Simulation summary

crystal & symmetry & case & method & remark & result & expt. \\
\hline
GdHf6NbO16 & P1 & - & r2SCAN & the magnetic order is undecided & maximum local moment m$_{max}$ 6.82 μ_B; volume magnetization μ$_{0M}$ 0.29 T; E(lowest non-FM order) − E(FM) 0.0 meV per magnetic atom & - \\
Ta$_2$ReFeAl$_2$ intermetallic & #63 & - & r2SCAN & - & mean energy for a set of vacant lattice sites 2.49 eV & - \\
tricalcium phosphate (Ca$_3$(PO$_4$)$_2$) & #166 & - & r2SCAN & - & net magnetization 0.00 μB/atom & - \\
calcium magnesium cadmium oxide (Ca$_3$MgCdO$_5$) & #8 & - & r2SCAN, without spin-orbit coupling, averaged at 300 K, over all directions & - & average effective mass of holes 2.10 m0 & - \\
Ni$_2$GeSi & #11 & - & r2SCAN & - & volume per atom 12.6 Å3/atom & - \\
HgBeTe2 & Pna21 & - & r2SCAN+rVV10 & - & volume per atom 27.7 Å3/atom & - \\
ZnScInSnO$_6$ & #146 & - & r2SCAN & - & bulk modulus 186 GPa & - \\
copper nickel germanide (Cu$_2$NiGe) & #59 & (021) facet, slab: large & BEEF-vdW, on RPBE's structures & - & BEEF-vdW hydrogen adsorption energy E$_{ads}$ -0.25 eV; BEEF-vdW sulfur adsorption energy E$_{ads}$ -1.32 eV; E$_{ads}$(H) − E$_{ads}$(S) (BEEF-vdW) 1.07 eV & - \\
HfTi2TaC3N & R3m & - & r2SCAN & - & bulk modulus 279 GPa & - \\
Cs2TaVN4 & F-43m & (110) surface & r2SCAN & - & E$_{surf}$ 1.29 J m⁻² & - \\
Mg$_2$Pt$_{13}$Ag$_5$ intermetallic & #166 & - & r2SCAN & - & density 16.61 g cm⁻³; ΔE vs. competing phases 27 meV per atom; atomisation energy per atom 4.84 eV/atom; electronic density of states at the Fermi level N(E$_F$) 0.78 per eV per atom & - \\
cadmium zinc sulfide (CdZnS$_2$) & #122 & - & r2SCAN+rVV10 for the defects, against the other code's G0W0 band edges & - & Fermi-level limit for hole doping measured upward from the one-shot GW valence band top 0.38 eV; n-type dopability limit E$_C$ − E$_F$ (E$_C$ from one-shot GW) -0.62 eV & - \\
tantalum dioxyfluoride (TaO$_2$F) & #123 & - & r2SCAN & - & net magnetization 0.00 μB/atom & - \\
AgSb$_{16}$F$_{47}$ & #1 & spin-unpolarized & optB86b-vdW & - & density 4.67 g cm⁻³ & - \\
Mg$_{10}$Sb$_2$Te$_7$ & #44 & - & HSE06 & - & calculated minimum direct band gap 2.53 eV; calculated E$_g$ (with SOC) 2.37 eV & - \\
sodium iridium sulfide (NaIrS$_2$) & #166 & (10$\bar{1}$4) facet & r2SCAN+rVV10 & - & E$_{surf}$ 0.88 J m⁻² & - \\
La$_3$ThNi$_4$ intermetallic & #156 & - & r2SCAN & - & enthalpy of formation -0.24 eV/atom & - \\
lithium palladium hydride (Li$_{13}$Pd$_{10}$H$_{13}$) & #47 & - & r2SCAN & - & volume per atom 10.3 Å3/atom & - \\
RaAg$_2$GeS$_4$ & #152 & - & r2SCAN+rVV10 & - & enthalpy of formation -0.91 eV/atom & - \\
CuZr$_8$N$_8$S$_5$ & #156 & - & r2SCAN & - & volume per atom 14.8 Å3/atom & - \\
RbNa2In(PO4)2 & P-3 & (01-11) surface & band alignment in G0W0 (on r2SCAN's bands) & about 1.2 eV more on a face of like energy; a learned potential puts a cut that couldn't be used 0.08 J/m² lower & ionisation potential of the most stable crystal face from one-shot GW 7.65 eV; depth of the G0W0 conduction band minimum below the vacuum level at the most stable surface 0.37 eV & - \\
tungsten molybdenum oxide (WMoO$_6$) & #146 & - & r2SCAN & - & net magnetization 0.00 μB/atom & - \\
calcium aluminum vanadium oxide (Ca$_5$Al$_6$V$_4$O$_{24}$) & #98 & (001) facet & r2SCAN & - & E$_{surf}$ 0.99 J m⁻² & - \\
GdCu3Mn4O12 & Im-3 & - & r2SCAN & - & calculated E$_{gap}$ 0.00 eV & - \\
Mg$_7$Zn$_{10}$As$_2$Te$_{14}$ & #42 & - & r2SCAN & - & calculated minimum direct band gap 1.73 eV & - \\
potassium cuprate(III) (KCuO$_2$) & #63 & - & G0W0 with the Bethe-Salpeter equation (from r2SCAN) & estimated for the indirect exciton, with the direct one at 1.57 eV & calculated optical gap E$_{opt}$ from G_0W_0 plus the Bethe-Salpeter equation 1.17 eV & - \\
CsCr6Ge5Te18 & P-3m1 & - & r2SCAN+rVV10 & - & density 5.14 g cm⁻³; ΔE vs. competing phases 57 meV per atom; atomisation energy per atom 3.27 eV/atom; electronic density of states at the Fermi level N(E$_F$) 0.22 per eV per atom & - \\
barium niobium oxide (BaNbO$_3$) & #195 & - & r2SCAN & - & volume per atom 15.3 Å3/atom & BaNbO3 (Pm-3m): volume 13.18 Å³/atom (diffraction) \\
Nb3P2N2 & P-6m2 & - & r2SCAN & - & density 6.70 g cm⁻³; ΔE vs. competing phases 206 meV per atom; atomisation energy per atom 5.99 eV/atom; electronic density of states at the Fermi level N(E$_F$) 0.28 per eV per atom & - \\
molybdenum rhenium arsenide (MoRe$_2$As$_7$) & #139 & - & HSE06 & - & calculated E$_{gap}$ 1.31 eV & - \\
ScPdSn intermetallic & #190 & - & r2SCAN & - & net magnetization 0.00 μB/atom & - \\
Ba$_4$Sr$_4$Y$_4$Al$_3$SiO$_{17}$N$_2$F & #1 & - & r2SCAN & - & elastic shear modulus 71 GPa; Young's modulus (Y) 175 GPa & - \\